[rev-vdW-DF2] HfSSe (C2/m), +1.2% shear deformation between [010] and [100]: softest optical mode frequency at q = 0 (negative if unstable) = 55.88 cm⁻¹
[HSEsol] CuInSSe (Pmm2), -2.25% [100] uniaxial strain, lateral dimensions fixed: theoretical E_g^dir = 0.888 eV [experiment: unstrained CuInSSe (alloy, I-42d): band gap = 1.2 eV]
[PBE] TiCo (Pm-3m): average volume per atom = 13.3 Å^3/atom
[PBEsol] ordered Ge0.4Si0.6 (Imm2), +1% [001] uniaxial strain, lateral dimensions fixed: directionally averaged hole effective mass (harmonic mean) = 0.162 m₀, energy difference ΔE with respect to the unstrained lattice = 0.865 meV/atom, uniaxial stress (+ tensile, − compressive) = 1.395 GPa
[optB86b-vdW] YScGaN3 (I4mm): theoretical E_g^dir = 0.697 eV
[GW (G0W0@PBE)] Li4YTaO6 (C2), +2.4% uniaxial strain along [100]: theoretical band gap = 5.94 eV
[LDA] La2BiAlO6 (P4/mmm) (remark: doubtful: it includes the strain energy of another functional's geometry): ΔH_f = -2.64 eV atom⁻¹
[PBE] Fe5CoSe6 (P-3m1), +0.75% uniaxial strain along [11-20]: a = 3.802 angstrom, c = 15.13 angstrom, volumetric mass density = 7.084 g cm⁻³, average nearest-neighbor distance = 2.484 angstrom, minimum first-shell distance around Se = 2.498 angstrom, distance from selenium to the furthest atom in its first coordination sphere = 2.595 angstrom
[PBE] PbCd2ZnSe4 (P3m1), at a pressure of 1.5 GPa: theoretical band gap = 0.98 eV
[LDA] Sc2HgSe2Te2 (R3m): ΔH_f = -0.87 eV atom⁻¹
[PBEsol] HfZr2VN4 (Pmm2), on the lattice of HfZr2TiN4: average nearest-neighbor distance = 2.193 angstrom, V-site bond length averaged over the 6 nearest neighbours = 2.200 angstrom
[AM05] K2CuFeH6 (P4/mmm): average volume per atom = 10.8 Å^3/atom
[HSE06] TiWSe5 (Pmn2_1), at a pressure of 2.5 GPa: theoretical band gap = 0.97 eV
[GFN1-xTB (tight binding)] ordered Zr0.25Ti0.75O2 (Immm): directionally averaged hole effective mass (harmonic mean) = 0.870 m₀
[PBE] Ni2Cu9Ga2Sb (Amm2): a = 4.244 angstrom, b-axis lattice constant = 18.48 angstrom, c = 4.617 angstrom
[PBE] Bi-IV, +1.8% shear deformation between [010] and [100]: average nearest-neighbor distance = 3.312 angstrom, minimum first-shell distance around Bi = 3.292 angstrom, distance from bismuth to the furthest atom in its first coordination sphere = 3.833 angstrom
[PBE] HfSi3C2Ge2 (P3m1), at a pressure of 8 GPa: average volume per atom = 14.2 Å^3/atom
[optB88-vdW] Mn2Ni4ZnSi (R-3m): electronic DOS in a window of about ±0.2 eV centered on the Fermi energy = 0.629 states/eV per atom, spin polarisation near the Fermi level = -23.42 %, maximum spin magnetic moment on a single atom = 3.211 μB
[RPBE] L10 FeNi, (001) in-plane biaxial strain of +1%: electronic DOS in a window of about ±0.2 eV centered on the Fermi energy = 0.601 states/eV per atom, average band velocity magnitude at E_F = 4.879 10⁵ m/s, spin polarisation near the Fermi level = -48.03 %, maximum spin magnetic moment on a single atom = 2.679 μB [experiment: unstrained Fe0.5Ni0.5 (alloy, Fm-3m): ordered moment = 2.6 μB (for Fe, neutron diffraction and magnetometry)]
[PET-OMAD-S (machine-learned potential)] ordered Hf0.5Zr0.5Si2N4 (Pm): softest optical mode frequency at q = 0 (negative if unstable) = 87.48 cm⁻¹
[PBEsol] GeSiO4 (Pmn21), +1.5% shear strain between [001] and [100]: average nearest-neighbor distance = 1.808 angstrom, minimum first-shell distance around Si = 1.782 angstrom, distance from silicon to the furthest atom in its first coordination sphere = 1.822 angstrom
[r2SCAN] ordered PbSe0.8Te0.2 (C2/m), at a pressure of 0.5 GPa: a = 14.60 angstrom, b-axis lattice constant = 4.405 angstrom, c = 10.79 angstrom, volumetric mass density = 8.132 g cm⁻³, average nearest-neighbor distance = 3.081 angstrom
[PBEsol] AlAsO4 (P3_221): single-crystal elastic constant C33 = 83.68 GPa, single-crystal elastic constant C44 = 31.67 GPa, Poisson's ratio (Voigt–Reuss–Hill average) = 0.186, polycrystalline P-wave velocity = 4.338 km s⁻¹, isotropic aggregate V_S = 2.695 km s⁻¹, elastic Debye temperature θ_D = 367.9 K
[MACE-MPA-0 (machine-learned potential)] Y2TaNO8 (Cm): softest optical mode frequency at q = 0 (negative if unstable) = -302.5 cm⁻¹
[PBEsol] lacunar spinel Mo4AlS8 (F-43m): average volume per atom = 17.3 Å^3/atom [experiment: volume = 17.65 Å³/atom (diffraction)]
[PBE] Sc3AlN4 (I4/mmm): single-crystal elastic constant C33 = 394.4 GPa, single-crystal elastic constant C44 = 176.2 GPa, Poisson's ratio (Voigt–Reuss–Hill average) = 0.199, polycrystalline P-wave velocity = 9.920 km s⁻¹, isotropic aggregate V_S = 6.082 km s⁻¹, elastic Debye temperature θ_D = 903.1 K
[PET-OMat-S (machine-learned potential)] ZrSiO4 (F-43m): Hill-averaged shear modulus G_H = 20.11 GPa, Young's modulus (Voigt–Reuss–Hill average) = 56.65 GPa, single-crystal elastic constant C11 = 120.8 GPa, single-crystal elastic constant C12 = 94.29 GPa, single-crystal elastic constant C44 = 26.61 GPa [experiment: ZrSiO4 (zircon, I41/amd): shear modulus = 108.92 GPa (single crystal, 298 K, Hill average from single-crystal elastic constants, ultrasonic pulse), Young's modulus = 165 GPa (ceramic, 298 K)]
[PBEsol] Zr5Al2C3 (R-3m), (0001) in-plane biaxial strain of -3%: electronic DOS in a window of about ±0.2 eV centered on the Fermi energy = 0.341 states/eV per atom, energy difference ΔE with respect to the unstrained lattice = 32.82 meV/atom, average in-plane stress (tensile positive) = -11.02 GPa
[GW (G0W0@PBE)] NiAs-type MgTe (P6_3/mmc), (10-10) in-plane biaxial strain of +1%: theoretical E_g^dir = 3.016 eV [experiment: unstrained MgTe (F-43m): band gap = 3.6 eV]
[MACE-MPA-0 (machine-learned potential)] LiInSe2 (P3m1) (remark: without LO-TO splitting): highest phonon wavenumber at q = 0 (without LO–TO splitting) = 379 cm⁻¹
[GFN1-xTB (tight binding)] rock-salt TiC, (001) in-plane biaxial strain of +0.75%: energy difference ΔE with respect to the unstrained lattice = 1.738 meV/atom, average in-plane stress (tensile positive) = 3.603 GPa
[PBE+D3(BJ)] TiMoS4 (P-6m2), (0001) in-plane biaxial strain of -3%: energy difference ΔE with respect to the unstrained lattice = 26.82 meV/atom, average in-plane stress (tensile positive) = -8.106 GPa